HSE06+D3 run on TeSO4 [C2/c], at 2 GPa finished: cell volume per atom = 17.2 Å³/atom
MACE-MPA-0 (machine-learned potential) run on NdGaO3 [Pm-3m, cubic] finished: formation energy per atom = -2.68 eV/atom
RPA@r2SCAN run on SnS [Pm-3m] finished: formation energy per atom = -0.24 eV/atom; vs experiment: SnS (Pnma): formation enthalpy = -100 kJ/mol (298 K)
BEEF-vdW run on V5Al [C2/m], on the lattice of Cr5Al finished: density of states within about 0.2 eV of the Fermi energy = 1.351 states/eV per atom
DFT-r2SCAN run on BaMgCu2P2 [P-3m1, trigonal], biaxial ε∥ = -1.5%, (10-10) plane finished: cell volume per atom = 18.3 Å³/atom
r2SCAN+rVV10 run on RuNiCuAl [P4mm] (remark: doubtful: it includes the strain energy of another functional's geometry) finished: formation energy per atom = -0.08 eV/atom
PET-OMat-S (machine-learned potential) run on CaMgCo2Si2 [P-3m1] finished: cell volume per atom = 16.3 Å³/atom
DFT-HSE06 run on PtPd2NiGe4 [Pm, monoclinic], uniaxial strain ε = +3% along [001] finished: density of states within about 0.2 eV of the Fermi energy = 0.239 states/eV per atom
DFT-r2SCAN run on HgCu5 [P-62m] finished: cell volume per atom = 13.0 Å³/atom
HSE06+D3 run on HgN3 [P21/c, monoclinic], at a pressure of 2 GPa (remark: doubtful: two programs disagree under rev-vdW-DF2) finished: theoretical Eg = 3.18 eV
DFT-PBEsol run on TaRu3 [Pm-3m, cubic], same cell size and shape as VRu3 finished: density of states within about 0.2 eV of the Fermi energy = 0.972 states/eV per atom, average electron speed at the Fermi level = 5.452 10⁵ m/s, arithmetic mean of the Voigt and Reuss shear moduli = 182.9 GPa, isotropic Young's modulus in the Voigt–Reuss–Hill (VRH) scheme = 479.1 GPa, second-order elastic constant C11 = 574.9 GPa, second-order elastic constant C12 = 342.8 GPa
DFT-r2SCAN run on ordered Zr0.75Ti0.25O2 [I-42m, tetragonal], biaxial ε∥ = -0.8%, (001) plane finished: mh* (harmonic average over directions) = 1.641 m_e
DFT-PBEsol run on NaRhS2 [R-3m, rhombohedral] (remark: without LO-TO splitting) finished: highest-frequency Γ mode without LO–TO splitting = 325 cm^-1
r2SCAN+SOC run on VPd2 [Immm, orthorhombic], biaxial ε∥ = -2%, (010) plane finished: density of states within about 0.2 eV of the Fermi energy = 0.765 states/eV per atom, average electron speed at the Fermi level = 4.424 10⁵ m/s
HLE17 run on hexagonal Gd2O3 [P-3m1, trigonal] finished: largest atomic spin magnetic moment = 6.646 μB
DFT-r2SCAN run on brannerite-type ZnV2O6 finished: lattice parameter a = 9.259 Å, unit-cell edge length b = 3.496 Å, theoretical density = 4.432 g/cm³, mean nearest-neighbour distance = 1.746 Å, β (conventional cell) = 112.0 degrees, maximum first-shell O–neighbour separation r_max = 1.844 Å; vs experiment: a = 9.265, b = 3.524, c = 6.589 Å (monoclinic ambient phase, 300 K, powder XRD, on the paper's own axes); ZnV2O6 (C2): density = 4350 kg/m³, or 4.35 g/cm³
HSE12s run on CoRuCu16 [C2/m, monoclinic] finished: density of states within about 0.4 eV of the Fermi energy = 0.248 states/eV per atom, spin polarisation near the Fermi level = -12.64 %, largest atomic spin magnetic moment = 1.986 μB
DFT-PBEsol run on Sc2Rh4Ag2B [I4/mmm], on the lattice of Sc2Rh4Cu2B finished: density of states within about 0.2 eV of the Fermi energy = 0.317 states/eV per atom
MACE-MPA-0 (machine-learned potential) run on CSi7 [P-4m2, tetragonal], uniaxial strain ε = -3% along [110] finished: strain energy Es = 3.136 meV atom⁻¹, applied uniaxial stress (σ > 0 for tension) = -1.840 GPa
r2SCAN+D3(BJ) run on CBr2Se4 [Pna21], at 1 GPa finished: lattice parameter a = 20.56 Å, unit-cell edge length b = 4.020 Å, unit cell dimension c = 8.577 Å, theoretical density = 4.569 g/cm³, mean nearest-neighbour distance = 2.123 Å, smallest first-neighbour distance of carbon = 1.833 Å; vs experiment: CBr2Se4 (Pna21): a = 21.169, b = 4.176, c = 8.496 Å (diffraction, on the paper's own axes)
DFT-r2SCAN run on CdInAsS [R3m, rhombohedral] finished: cell volume per atom = 26.9 Å³/atom
PBEsol+D3 run on CS2 [Pbcn, orthorhombic] (remark: doubtful) finished: me* = 1.70 m_e
DFT-HSE06 run on FeCo4Ni8 [C2/m] finished: net magnetization = 1.31 μ_B/atom
GW (G0W0@HSE06) run on PbSnMgTe3 [Imm2, orthorhombic], biaxial ε∥ = +3%, (100) plane finished: theoretical Eg = 0.46 eV
DFT-r2SCAN run on S [I4/mmm, tetragonal] finished: theoretical Eg = 0.00 eV; vs experiment: S (Fddd): band gap = 2.6 eV (300 K)
DFT-r2SCAN run on BaSn7P10 [P1, triclinic] finished: cell volume per atom = 26.6 Å³/atom
PBEsol+DMFT run on Ni2TeSe3 [Pm] finished: long-time d-shell moment in the paramagnet (maximum over sites) = 0.090 μB, maximum short-time (τ = 0) d-shell moment = 1.067 μB, mass enhancement factor = 1.160
DFT (LDA) run on V2Mn [I4/mmm, tetragonal] (remark: without LO-TO splitting) finished: highest-frequency Γ mode without LO–TO splitting = 364 cm^-1
BEEF-vdW run on Ti3Te4 [C2/m], on the lattice of Ga3Te4 finished: density of states within about 0.2 eV of the Fermi energy = 0.779 states/eV per atom, spin polarisation near the Fermi level = 93.66 %, largest atomic spin magnetic moment = 1.321 μB
v2-sregTM run on MnAu2Ag6 [P-1, triclinic], uniaxial strain ε = -1% along [100] finished: density of states within about 0.2 eV of the Fermi energy = 0.340 states/eV per atom, spin polarisation near the Fermi level = -17.77 %, largest atomic spin magnetic moment = 4.028 μB
GAM run on TiNi5Cu2 [I4/mmm, tetragonal], +1.6% (001) biaxial strain, out-of-plane dimension fixed finished: strain energy Es = 4.718 meV atom⁻¹, mean in-plane stress σ∥ (positive = tensile) = 4.444 GPa
DFT-r2SCAN run on Al4NP2Sb [Ima2, orthorhombic] finished: formation energy per atom = -0.49 eV/atom